First-principles data

orthorhombic Fe2Rh3Pt2Ni (Pmm2, orthorhombic) was studied in r²SCAN (remark: doubtful), where its density of states N(E) averaged over approximately EF ± 0.2 eV equals 0.992 states/eV per atom.
Within HSE, orthorhombic AlBiS (Cmc2_1, orthorhombic) is found to have a density of states N(E) averaged over approximately EF ± 0.2 eV of 0.146 states/eV per atom.
Within EV93, NbV5 (Cmmm) (-0.5% biaxial strain in the (001) plane) is found to have a density of states N(E) averaged over approximately EF ± 0.2 eV of 1.681 states/eV per atom.
monoclinic Rh7Sn3 (C2/m, monoclinic) (under uniaxial strain of +3% in the [010] direction, other dimensions fixed) was studied in GGA-PBEsol, where its density of states N(E) averaged over approximately EF ± 0.2 eV equals 0.748 states/eV per atom, its strain energy equals 11.72 meV/atom and its uniaxial stress (+ tensile, − compressive) equals 7.898 GPa.
hexagonal Pd2Si (P-62m, hexagonal) (under uniaxial strain of +1.5% in the [11-20] direction, other dimensions fixed) was studied in DFT-LDA, where its density of states N(E) averaged over approximately EF ± 0.2 eV equals 0.202 states/eV per atom, its strain energy equals 2.615 meV/atom and its uniaxial stress (+ tensile, − compressive) equals 3.996 GPa.
Ba2IrN6 (Fm-3m) (on the lattice of Ba2IrO6) was studied in DFT-LDA, where its density of states N(E) averaged over approximately EF ± 0.2 eV equals 1.232 states/eV per atom.
tetragonal ordered Ta0.125Nb0.875 (I4/mmm, tetragonal) was studied in HISS+SOC, where its density of states N(E) averaged over approximately EF ± 0.2 eV equals 1.152 states/eV per atom.
hexagonal Ti2Se (P6_3/mmc, hexagonal) was studied in GGA-PBEsol, where its density of states N(E) averaged over approximately EF ± 0.2 eV equals 0.601 states/eV per atom, its VRH shear modulus G equals 71.87 GPa, its modulus of elasticity (Hill average) equals 180.3 GPa, its elastic stiffness constant C11 equals 182.6 GPa, its elastic stiffness constant C12 equals 72.01 GPa and its elastic stiffness constant C13 equals 87.30 GPa.
Within DFT-LDA, cubic Ru2FeAl (Fm-3m, cubic) (-0.8% biaxial strain parallel to (110)) (remark: not the ground state) is found to have a density of states N(E) averaged over approximately EF ± 0.2 eV of 0.778 states/eV per atom, an avg. Fermi velocity vF of 3.043 10⁵ m/s, a spin polarization around the Fermi energy of 38.81 %, a maximum local spin moment of 2.451 μB, a MAE (positive for easy axis) of -0.007 meV/atom and a MAE density (easy axis if positive) of -0.090 MJ/m³.
Within optPBE-vdW, monoclinic Co2NiCu2 (C2/m, monoclinic) is found to have a density of states N(E) averaged over approximately EF ± 0.2 eV of 1.037 states/eV per atom, a spin polarization around the Fermi energy of -68.10 % and a maximum local spin moment of 1.521 μB.
tetragonal BaCuAg2In (I4mm, tetragonal) was studied in GGA-PBEsol, where its density of states N(E) averaged over approximately EF ± 0.2 eV equals 0.462 states/eV per atom.
Within GGA-PBEsol, orthorhombic Cu3In2Ge (Amm2, orthorhombic) is found to have a density of states N(E) averaged over approximately EF ± 0.2 eV of 0.353 states/eV per atom.
Within DFT-LDA, orthorhombic Fe2AlB2 (Cmmm, orthorhombic) is found to have a density of states N(E) averaged over approximately EF ± 0.2 eV of 0.681 states/eV per atom, a spin polarization around the Fermi energy of -7.18 % and a maximum local spin moment of 0.962 μB. As measured, it has an ordered moment of 1.19 μB (powder, for Fe, 2 K, saturation magnetization per Fe atom).
Within r²SCAN+SOC, Ca2Al3Ga5 (Pm) is found to have a density of states N(E) averaged over approximately EF ± 0.2 eV of 0.176 states/eV per atom and a ΔE vs. C222 order of 30.39 meV/atom.
Within SCAN, tetragonal CaNiO2 (P4/mmm, tetragonal) is found to have a density of states N(E) averaged over approximately EF ± 0.2 eV of 0.484 states/eV per atom, an avg. Fermi velocity vF of 2.233 10⁵ m/s, a spin polarization around the Fermi energy of -57.63 % and a maximum local spin moment of 0.494 μB.
cubic Fe4Ti3Si (Im-3m, cubic) (P = 15 GPa) was studied in mBEEF, where its density of states N(E) averaged over approximately EF ± 0.2 eV equals 0.098 states/eV per atom.
hexagonal MgZnGe (P6_3/mmc, hexagonal) was studied in OFR2 (remark: doubtful), where its density of states N(E) averaged over approximately EF ± 0.2 eV equals 0.136 states/eV per atom.
Within AM05, hexagonal Ta4Ru3 (P6/mmm, hexagonal) is found to have a density of states N(E) averaged over approximately EF ± 0.2 eV of 1.462 states/eV per atom.
monoclinic ordered Mg0.5Cd0.5Hg2P2 (C2/m, monoclinic) was studied in r²SCAN (remark: doubtful: the average over energy may be far from the value at the Fermi level itself, and can even change the other way), where its density of states N(E) averaged over approximately EF ± 0.2 eV equals 0.139 states/eV per atom.
Within GGA-PBEsol, orthorhombic Al4Sb3Se (Cmmm, orthorhombic) (at the lattice parameters of Sc4Sb3Se) is found to have a density of states N(E) averaged over approximately EF ± 0.2 eV of 0.445 states/eV per atom.
Within GGA-PBEsol, In3PAs2 (P4/mmm) (on the lattice of In3PSb2) is found to have a density of states N(E) averaged over approximately EF ± 0.2 eV of 0.648 states/eV per atom.
hexagonal TiPo (P6_3/mmc, hexagonal) was studied in r²SCAN+SOC, where its density of states N(E) averaged over approximately EF ± 0.2 eV equals 0.751 states/eV per atom and its avg. Fermi velocity vF equals 1.964 10⁵ m/s.
orthorhombic LaPtSnSi (Cmcm, orthorhombic) was studied in optB86b-vdW, where its density of states N(E) averaged over approximately EF ± 0.2 eV equals 0.359 states/eV per atom.
Within BEEF-vdW, Sn4HgSeTe4 (I4mm) is found to have a density of states N(E) averaged over approximately EF ± 0.2 eV of 0.289 states/eV per atom.